Simulation summary

Q: What does BEEF-vdW give for NbPSe in Immm?
A: The volume is 17.8 Å³ per atom.
Experimentally, it has a volume of 17.15 Å³/atom (diffraction).